First-principles data

[PET-OMat-S (machine-learned potential)] PdNiSi4 [R-3m, no. 166]: mean atomic volume = 15 Å³ per atom
[PET-OMAD-S (machine-learned potential)] rutile magnesium fluoride, pressure: 6 GPa: mean atomic volume = 10 Å³ per atom [lab value: MgF2 (P42/mnm) at ambient pressure: volume 10.88 Å³/atom (diffraction)]
[DFT-LDA] CaCu5-type LaCu5: mean atomic volume = 15 Å³ per atom
[DFT (PBEsol)] LuIn3 [Pm-3m, no. 221]: mean atomic volume = 23 Å³ per atom [lab value: volume 23.59 Å³/atom (diffraction)]
[DFT (PBE)] NaCl-type lanthanum monoselenide: mean atomic volume = 29 Å³ per atom [lab value: volume 27.60 Å³/atom (diffraction)]
[EAM (force field)] Cu [Fm-3m], -0.8% biaxial strain in the (001) plane: mean atomic volume = 12 Å³ per atom [lab value: unstrained Cu (Fm-3m): volume 11.81 Å³/atom (diffraction)]
[MEAM (force field)] rocksalt titanium monocarbide, (001) plane strained biaxially by +2.4%: mean atomic volume = 11 Å³ per atom [lab value: unstrained TiC (Fm-3m): volume 10.13 Å³/atom (diffraction)]
[DFT (PBE)] antifluorite potassium sulphide, under uniaxial strain of +3% in the [111] direction: mean atomic volume = 35 Å³ per atom [lab value: unstrained K2S (Fm-3m): volume 33.65 Å³/atom (diffraction)]